First-principles data

In4P3As (Cm); DFT (PBEsol); bulk modulus: 64 GPa
NaMnSb (P4/nmm), -2% uniaxial strain along [110]; DFT (PBEsol); volume: 22.8 Å³/atom
Ge2N2O (Cmc2_1), biaxial ε∥ = +2%, (100) plane; DFT-LDA; volume: 13.8 Å³/atom; vs expt.: unstrained Ge2N2O (Cmc21): volume 13.68 Å³/atom (diffraction)
Ge2SSe, atomically thin sheet; WC; electron affinity: 3.40 eV
Co3Pd (P4/mmm); PET-OMat-S (machine-learned potential); volume: 12.1 Å³/atom
WCo3 (P6_3/mmc), same cell size and shape as WRu3; DFT (PBEsol); net magnetic moment: 0.29 μB/atom
Li6Hf2S7 (C2/c); HSE06@PBE; theoretical band gap: 2.96 eV
boron nitride (BN) (P-6m2), ε_biax = +3% in the (0001) plane, all other strains zero; rev-vdW-DF2; mean distance to the nearest neighbour: 1.493 Å; shortest distance from B to its first shell of neighbours: 1.493 Å; longest distance from B to its first shell of neighbours: 1.493 Å
palladium thiophosphate (Pd3P2S8) (P-3m1), uniaxially strained by +1.5% along [1-100]; rev-vdW-DF2; hole mass (harmonic mean over directions): 1.267 m_e; energy relative to the unstrained cell: 0.326 meV/atom; uniaxial stress, positive in tension: 0.297 GPa
Pt2PdSi (P2_1/m); PET-OMat-S (machine-learned potential); lowest optical phonon at the zone centre (negative if imaginary): 54.96 cm⁻¹
MoPt2Si3 (Pmc2_1), ε_biax = +2% in the (001) plane, all other strains zero; DFT (PBEsol); mean distance to the nearest neighbour: 2.455 Å; shortest distance from Mo to its first shell of neighbours: 2.558 Å; longest distance from Mo to its first shell of neighbours: 2.967 Å
TaMoS4 (P-6m2); DFT-LDA (remark: doubtful: it includes the strain energy of another functional's geometry); formation energy: -1.14 eV/atom
Sc6InN7 (R-3m), uniaxially strained by -2% along [11-20]; DFT (PBEsol); lattice constant c: 54.57 Å; density: 5.086 g/cm³; mean distance to the nearest neighbour: 2.224 Å; shortest distance from N to its first shell of neighbours: 2.205 Å; longest distance from N to its first shell of neighbours: 2.314 Å; mean transverse strain: 0.417 %
Ag2In (P6_3/mmc); SevenNet-l3i5 (machine-learned potential); volume: 19.9 Å³/atom
Sn3GeO8 (Cmmm), -1% uniaxial strain along [010]; DFT (PBEsol); hole mass (harmonic mean over directions): 1.401 m_e; energy relative to the unstrained cell: 1.503 meV/atom; uniaxial stress, positive in tension: -3.761 GPa
GeSiO4 (Ima2), at p = 3 GPa; r2SCAN meta-GGA; mean electron effective mass: 0.52 m_e